## Rb2SnCl6 (Fm-3m, cubic), pressurized to 1 GPa
RPBE results
remark: doubtful
hole mass (harmonic mean over directions): 1.371 m_e

## ZrGeO4 (P-4m2, tetragonal)
PBE results
remark: doubtful
mean distance to the nearest neighbour: 1.957 Å
mean distance from the Zr site to its 4 nearest neighbours: 1.985 Å

## Cd3SeTe2 (I-4m2, tetragonal)
PBEsol+D3 results
volume: 30.8 Å³ per atom

## SiO2 (P6522)
r²SCAN results
lowest optical phonon at the zone centre (negative if imaginary): -56.78 cm⁻¹
mean electronic relative permittivity: 1.935
long-wavelength refractive index (mean over directions): 1.391
birefringence (extraordinary less ordinary index): 0.005
experimental value: SiO2 (amorphous): electronic permittivity = 2.25; SiO2 (cristobalite): refractive index = 1.487 (at 589 nm); SiO2 (quartz, P3121): size of the birefringence = 0.009 (amethyst quartz)

## TlGa2P3 (I-4m2, tetragonal)
PBE results
formation energy: -0.18 eV per atom

## gamma-TiH (P42/mmc), -2.4% biaxial strain in the (001) plane
WC results
mean Fermi velocity: 2.540 10⁵ m/s
mean in-plane stress, positive in tension: -5.192 GPa

## gamma′-Fe4N (Pm-3m)
PBEsol results
remark: doubtful
volume: 10.5 Å³ per atom
experimental value: Fe4N (P-43m): volume = 10.89 Å³/atom (diffraction)

## NbSiC2 (P63mc, hexagonal)
PBEsol results
density of states within about 0.2 eV of the Fermi level: 0.408 states/eV per atom

## V2S3Te (P3m1, trigonal)
vdW-DF-cx results
density of states within about 0.4 eV of the Fermi level: 0.669 states/eV per atom
spin polarisation near the Fermi level: -19.22 %
largest spin moment on one atom: 0.696 μB

## NbMnB (P-62m, hexagonal)
PET-OMat-S (machine-learned potential) results
shear modulus (Hill average): 173.1 GPa
Young's modulus (Hill average): 424.0 GPa
elastic constant C11: 475.2 GPa
elastic constant C12: 141.8 GPa
elastic constant C13: 157.6 GPa
elastic constant C33: 446.8 GPa

## W2MoTaN4 (P3m1, trigonal), -3.6% [1-100] uniaxial strain, lateral dimensions fixed
PBEsol results
density of states within about 0.2 eV of the Fermi level: 0.300 states/eV per atom
uniaxial stress, positive in tension: -27.00 GPa

## PbCd5Se5Te (Cm, monoclinic)
PBEsol results
electron effective mass: 0.33 electron masses

## GaAlNP (P3m1, trigonal)
PET-OMAD-S (machine-learned potential) results
volume: 15.4 Å³ per atom

## NaYS2 (R-3m, rhombohedral)
GLLB-SC results
hole mass (harmonic mean over directions): 0.693 m_e

## CaMg14Nb (P-6m2), -0.8% biaxial strain in the (0001) plane
PET-OMat-S (machine-learned potential) results
volume: 22.8 Å³ per atom

## Mg2ZnO3 (P-6m2, hexagonal), (0001) in-plane biaxial strain of -1%
LDA results
electron effective mass: 0.29 electron masses

## PdCoSi4 (P4/mmm, tetragonal)
PBE results
density of states within about 0.2 eV of the Fermi level: 0.223 states/eV per atom

## ZnSe2 (Pa-3, cubic), at the lattice parameters of CdSe2
PBEsol results
remark: doubtful: a control may not isolate what it is meant to, or may not be quite as described
elastic constant C11: 14.25 GPa
elastic constant C12: 30.67 GPa
elastic constant C44: 28.87 GPa

## Ge3Si2 (R3m, rhombohedral)
PBEsol results
calculated smallest direct gap: 0.691 eV

## CsCl-type CaHg
PET-OMat-S (machine-learned potential) results
volume: 27.5 Å³ per atom

## Sn3Ge4C (P3m1, trigonal), (10-10) in-plane biaxial strain of -2.25%
r²SCAN results
density of states within about 0.2 eV of the Fermi level: 0.096 states/eV per atom

## Nb5TiN6 (P-3m1, trigonal)
SevenNet-l3i5 (machine-learned potential) results
elastic constant C44: 113.8 GPa

## Pb2HfTiO6 (P4/mmm, tetragonal)
PBE0 results
calculated smallest direct gap: 3.558 eV

## Zn2Ge3Sn3O8 (P4mm, tetragonal)
rev-vdW-DF2 results
lattice constant a: 3.806 Å
lattice constant c: 17.88 Å
density: 5.339 g/cm³
mean distance to the nearest neighbour: 2.097 Å